Crystal & Symmetry & System & Theory & Remark & Highest zone-center phonon [cm-1] & experimental value \\
\hline
Ga3AlAs4 & Cm & -0.5% biaxial strain in the (001) plane & DFT (PBEsol) & without LO-TO splitting & 361 & - \\
NbTaTi2Si4 & Pmmm & - & PET-OMAD-S (machine-learned potential) & without LO-TO splitting & 395 & - \\
NiAl2 & Fm-3m, No. 225 & - & EAM (force field) & without LO-TO splitting & 240 & - \\
ordered Si0.5Ge0.5 & R3m, No. 160 & (0001) biaxial strain, ε = +2.4% & DFT (PBE) & without LO-TO splitting & 421 & Si0.5Ge0.5 (diamond-type random alloy, Fd-3m): highest zone-centre phonon 490 cm⁻¹ (film, 300 K, Raman scattering) \\
gamma′-Ni3Ga & - & - & DFT (PBEsol) & without LO-TO splitting & 285 & - \\
MgGeN2 & P3m1, No. 156 & - & PET-MAD-S 1.6+D3(BJ) (machine-learned potential) & without LO-TO splitting & 859 & - \\
Ti2Nb2VN5 & I4mm & - & PET-OMat-S (machine-learned potential) & without LO-TO splitting & 653 & - \\
Bi3Te2Se & P3m1, No. 156 & - & PET-MAD-S 1.6+D3(BJ) (machine-learned potential) & without LO-TO splitting & 158 & - \\
NiCdZn2O4 & Cm, No. 8 & - & SevenNet-l3i5 (machine-learned potential) & without LO-TO splitting & 484 & - \\
CoPdTe4 & P2/m & - & DFT-LDA & without LO-TO splitting & 251 & - \\
MoAg & Pmma, No. 51 & - & EAM (force field) & without LO-TO splitting & 187 & - \\
Ge5Si3 & P3m1 & - & Tersoff (force field) & without LO-TO splitting & 500 & - \\
ordered Ta0.75Nb0.25Ir & I4/mmm, No. 139 & - & SevenNet-l3i5 (machine-learned potential) & without LO-TO splitting & 169 & - \\
beta-PbO2 & P42/mnm & - & r2SCAN meta-GGA & without LO-TO splitting & 638 & highest zone-centre phonon 653 cm⁻¹ (Raman) \\
MgZnO2 & P-4m2 & - & rigid-ion Morse (force field) & without LO-TO splitting & 667 & - \\
HfZrO4 & P-4m2 & -2.25% biaxial strain in the (001) plane, other dimensions held & DFT (PBE) & without LO-TO splitting & 689 & - \\